Computed values

O2 Zr1 in Pnma, orthorhombic by DFT-PBEsol -> volume per atom 21 Å3/atom [measured: O2 Zr1 (P21/c): volume 11.73 Å³/atom (298 K, diffraction)]